DFT results

Formula, Symmetry, Case, Method, Remark, Calculated smallest direct gap [eV], lab value
SnGeS2, "Pmc21, no. 26", lattice fixed to that of PbGeS2, PBE, -, 1.228, -
GaAlBN3, P3m1, -, HSE06, -, 4.563, -
Ba2ScTaO6, Pmm2, "-3% biaxial strain in the (010) plane, other dimensions held", PBE, -, 1.226, "unstrained Ba2ScTaO6 (Fm-3m): band gap = 4.66 eV (powder, diffuse reflectance)"
In2ScBN4, "Cm, no. 8", lattice fixed to that of Ga2ScBN4, LDA, -, 1.130, -
Cs4P3Cl3, "Cm, no. 8", -, LDA, -, 0.624, -
MgZnSi2As4, "I-4, no. 82", -1.2% axial strain in the [110] direction, r2SCAN, -, 1.531, -
wurtzite GaP, "P63mc, no. 186", -, GW (G0W0@PBEsol), -, 1.989, "GaP (P63mc): band gap = 2.19 eV (nanostructure, film, 10 K, photoluminescence excitation)"
InBPAs, "R3m, no. 160", -, PBEsol, doubtful: the gap is so narrow that the bands may be crossed or inverted, 0.133, -
Cs4ZnCl6, "Im-3m, no. 229", -1.5% axial strain in the [001] direction, HSE06@PBE, -, 5.350, -
Mg6ZnO7, C2/m, "+1% biaxial strain in the (100) plane, other dimensions held", PBEsol, -, 3.816, -
In3AlN4, "Pm, no. 6", -1.5% (100) biaxial strain, PBE+D3, -, 0.484, -
Cd2ZnF6, "Immm, no. 71", under 3 GPa, rev-vdW-DF2, -, 3.188, -
W3MoSe8, "Pmm2, no. 25", -2% (010) biaxial strain, PBE+D3(BJ), -, 0.914, -
Yb2SO, P4/mmm, -1% biaxial strain in the (001) plane, PBEsol, 4f levels left out, 1.814, -
MgCdZn4O6, "Cm, no. 8", -, PBE+D3(BJ), -, 0.821, -
TlNaI2, "P4/mmm, no. 123", lattice fixed to that of TlInI2, RPBE, -, 2.623, -